First-principles data

Q: What does DFT-PBE give for the Ag1 Cu1 Pd1 Sn1(100) surface (Pmn2$_{1}$) (4.5 Å film)?
A: The electron work function is 4.35 eV.

Q: What does DFT-PBEsol give for the (001) surface of rock-salt ScSe (Fm-3m) (10.9 Å film)?
A: The electron work function is 3.35 eV.

Task: estimate the DFT-PBE result for the Au1 Pd1 Sn8(010) surface (C222) (5.8 Å film).
Answer: electron work function 4.19 eV

Q: What does DFT-PBEsol give for the half-Heusler NiZnSb(110) surface (10.3 Å film)?
A: The electron work function is 4.63 eV.

Q: What does DFT-PBE give for the delafossite PdCoO$_{2}$(11$\bar{2}$0) surface (R$\bar{3}$m) (4.2 Å film)?
A: The electron work function is 4.53 eV.
In experiments on PdCoO2 (R-3m), the work function is 7.8 eV (single crystal, (0001) face, scanning tunnelling microscopy).

Task: estimate the DFT-r2SCAN result for the Rh2 Si2 Y1(100) surface (I4/mmm) (8.0 Å film).
Answer: electron work function 4.21 eV

Q: What does DFT-r2SCAN give for the (100) surface of CoFe (Cmmm) (4.2 Å film)?
A: The electron work function is 3.73 eV.

Task: estimate the DFT (LDA) result for a 2D sheet of Mo1 S10 Ta4 (Cm) (1 layer).
Answer: electron work function 6.08 eV

Task: estimate the DFT-PBEsol result for the Mo1 W1(100) surface (Cmmm) (11.1 Å film).
Answer: electron work function 4.13 eV

Q: What does DFT-PBEsol give for the B2 NiAl(110) surface (Pm$\bar{3}$m) (12.1 Å film)?
A: The electron work function is 4.85 eV.
In experiments on it, the work function is 4.8 eV (single crystal, (110) face).

Q: What does DFT-PBEsol give for the O3-type NaCrS$_{2}$(11$\bar{2}$0) surface (5.3 Å film)?
A: The electron work function is 3.81 eV.

Task: estimate the DFT-PBEsol result for a (11$\bar{2}$0) slab of B2 Sc1 (about 8 Å thick, with Mg for the outermost Sc).
Answer: electron work function 4.45 eV

Q: What does DFT-PBE give for the L12 CuNi$_{3}$(111) surface (6.0 Å film)?
A: The electron work function is 4.98 eV.

Task: estimate the PBE+D3(BJ) result for a 2D sheet of Se4 Sn1 Ti1 (P2/m) (1 layer).
Answer: electron work function 5.63 eV

Task: estimate the DFT-PBEsol result for a sheet of WTiTeSe3 (remark: doubtful).
Answer: electron work function 5.17 eV

Task: estimate the DFT-r2SCAN result for the Ni1 Si1(001) surface (Pmmn) (14.0 Å film).
Answer: electron work function 4.60 eV
As measured, Ni1 Si1 (Pnma) has a work function of 4.82 eV.

Q: What does r2SCAN+D3(BJ)-ATM+SOC give for a (110) slab of Hf1 Si2 (about 11 Å thick)?
A: The electron work function is 3.18 eV.

Task: estimate the DFT-PBEsol result for the C1 N2 Nb2 Ta1(010) surface (Imm2) (4.4 Å film).
Answer: electron work function 3.31 eV

Task: estimate the DFT (LDA) result for a 2D sheet of Hf1 Te2 (P$\bar{3}$m1) (5 layers).
Answer: electron work function 5.02 eV

Task: estimate the DFT-PBEsol result for the Pd1 Si2 Ti1(010) surface (P2$_{1}$/m) (5.3 Å film).
Answer: electron work function 4.54 eV

Task: estimate the DFT (LDA) result for the (100) surface of IrPdSi2 (Pmn21) (3.5 Å film).
Answer: electron work function 4.77 eV

Q: What does DFT-PBE give for the Ni1 Pt1 V1(010) surface (Imm2) (9.1 Å film)?
A: The electron work function is 4.56 eV.

Task: estimate the DFT-PBE result for the (110) surface of MnNiZn2 (P4/mmm) (7.4 Å film).
Answer: electron work function 4.40 eV

Task: estimate the DFT-PBE result for the (100) surface of TiNiSi2 (Pmn21) (5.7 Å film).
Answer: electron work function 4.39 eV

Task: estimate the DFT (LDA) result for the C1 N1 Zr2(100) surface (P4/nmm) (9.8 Å film).
Answer: electron work function 3.30 eV

Q: What does DFT-HSE06 give for the As2 Nb1(100) surface (C2/m) (16.4 Å film)?
A: The electron work function is 4.76 eV.

Task: estimate the DFT-PBEsol result for the Co1 Cu1(11$\bar{2}$0) surface (R$\bar{3}$m) (8.6 Å film).
Answer: electron work function 4.58 eV

Q: What does DFT-PBE give for the Si4 Ti1 Zr1(010) surface (Amm2) (5.4 Å film)?
A: The electron work function is 4.56 eV.

Q: What does DFT-PBEsol give for the Ge1 Pd2 Sn1(100) surface (Pmn2$_{1}$) (5.4 Å film)?
A: The electron work function is 4.45 eV.

Q: What does DFT (LDA) give for a 2D sheet of alpha-TiBr$_{3}$ (2 layers)?
A: The electron work function is 5.16 eV.

Task: estimate the DFT-PBE result for the beta-CoGa(110) surface (8.2 Å film).
Answer: electron work function 4.83 eV

Task: estimate the DFT-r2SCAN result for the Co1 Ni1 Si4(100) surface (P4/nmm) (7.5 Å film).
Answer: electron work function 5.07 eV